Within PBE, orthorhombic LaScO3 [Pnma] (+1.2% biaxial strain in the (001) plane) is found to have an atomic volume of 13.7 Å3/atom. In the lab, unstrained LaScO3 (Pnma) shows a volume of 13.31 Å³/atom (diffraction). Ga₃Al₂As₂Sb₃ [Cm] was studied in PBEsol, where its unit cell dimension a equals 21.83 Å, its lattice parameter b equals 4.209 Å, its cell parameter along the c axis equals 5.946 Å, its mass density equals 4.915 g/cm^3, its mean nearest-neighbour (NN) spacing equals 2.522 Å and its lattice angle β of the conventional cell equals 105.8 °. hcp Mg (pressure: 6 GPa) was studied in PBE, where its atomic volume equals 20.1 Å3/atom. In the lab, Mg (P63/mmc) at ambient pressure shows a volume of 23.24 Å³/atom (diffraction). spinel CdIn₂O₄ (under biaxial strain of -2% in the (110) plane) was studied in CHGNet 0.3.0 (machine-learned potential), where its total energy per atom referenced to zero strain equals 5.396 meV/atom and its average in-plane stress (tensile positive) equals -3.021 GPa. AlN (aluminum nitride) was studied in PBE, where its formation energy from the elements equals -1.37 eV/atom. When it is measured, the formation enthalpy is -76.5 kcal/mol (298 K). Within PBEsol, LaFeSi (lanthanum iron silicide) [P4/nmm] (-0.5% axial strain in the [110] direction) is found to have a mean strain normal to the load axis of 0.120 %. Within PBE+U, Co₂Mn₃FeO₈ (cobalt manganese iron oxide) [R3̄m] is found to have a highest spin moment of any atom of 4.290 μ_B. tetragonal TlSe was studied in r2SCAN, where its Voigt–Reuss–Hill shear modulus equals 13.08 GPa, its aggregate Young's modulus Y (VRH) equals 33.77 GPa, its elastic stiffness coefficient c11 equals 41.07 GPa, its elastic stiffness coefficient c12 equals 16.94 GPa and its elastic stiffness coefficient c13 equals 15.45 GPa. the Mn-Fe-Ni compound MnFeNi₆ [P4/mmm] (under biaxial strain of +1% in the (001) plane) was studied in MEAM (force field), where its atomic volume equals 11.4 Å3/atom. VReS₃Se [P3m1] (at the lattice parameters of WReS₃Se) was studied in PBE+D3(BJ), where its mean nearest-neighbour (NN) spacing equals 2.390 Å and its average V-site bond length (6 nearest neighbors) equals 2.413 Å. Within revPBE, CrMnO4 [Cmmm] (at 15 GPa) is found to have an electronic DOS in a window of about ±0.2 eV centered on the Fermi energy of 0.324 states/eV per atom, a spin polarization near the Fermi level of -67.89 % and a highest spin moment of any atom of 2.366 μ_B. Within PBE+D3(BJ), Sn₂SSe₂Te [P3m1] is found to have a formation energy from the elements of -0.31 eV/atom.